First-principles data

| crystal | symmetry | system | method | remark | result | measured |
|---|---|---|---|---|---|---|
| Al2 Mn1 | P6/mmm | - | PBEsol+DMFT | not the ground state | largest lasting moment of a d shell in the paramagnet 2.445 μB; largest instantaneous moment of a d shell 2.951 μB | - |
| rubidium hexachlorotellurate(IV) | I4/m | - | DFT (r2SCAN) | - | density 3.096 g/cm³; mean distance to the nearest neighbour 2.774 Å; lattice constant a 7.283 Å; lattice constant c 10.34 Å; mean distance from Cl to its nearest neighbour 2.551 Å | Rb2TeCl6 (K2PtCl6 type, Fm-3m): density = 3.144 g/cm³ (298 K, under toluene, pycnometry) |
| SrTiO3 | R-3c | - | hybrid DFT (HSE06) | - | calculated smallest direct gap 3.366 eV | SrTiO3 (cubic perovskite, Pm-3m): smallest direct gap = 3.75 eV |
| 1T-stannic selenide | - | +2.25% shear strain between [11-20] and [0001] | DFT (LDA) | without LO-TO splitting | top optical phonon 242 cm⁻¹ | - |
| Pd3 Ti4 W1 | P4/mmm | - | r2SCAN-L | - | energy of formation -0.35 eV per atom | - |
| B3 Cs1 S5 | P1 | - | hybrid DFT (HSE06) | - | calculated smallest direct gap 3.522 eV | - |
| Hf2 In1 W1 | P4/mmm | - | AM05 | - | volume 19.5 Å³ per atom | - |
| B4 Hf3 Zr1 | Cm | - | DFT-PBEsol | - | longitudinal speed of sound in a polycrystal 6.089 km/s; transverse speed of sound in a polycrystal 3.786 km/s; elastic Debye temperature 531.1 K | - |
| Ag1 Co1 Ni1 | Imm2 | on the lattice of CoNiCu | GAM | - | net moment 0.78 μB per atom | - |
| Cl6 Fr1 Rb1 Ti1 | F-43m | on the lattice of FrCsTiCl6 | DFT-PBEsol | - | static permittivity 9.4 | - |
| Au1 Zr1 | P4/nmm | - | revTPSS | - | density of states within about 0.4 eV of the Fermi level 0.546 states/eV per atom | - |
| potassium hexafluoroniobate(V) | Fm-3m | - | DFT (r2SCAN) | - | volume 23.3 Å³ per atom | KNbF6 (P-4c2): volume = 16.85 Å³/atom (diffraction) |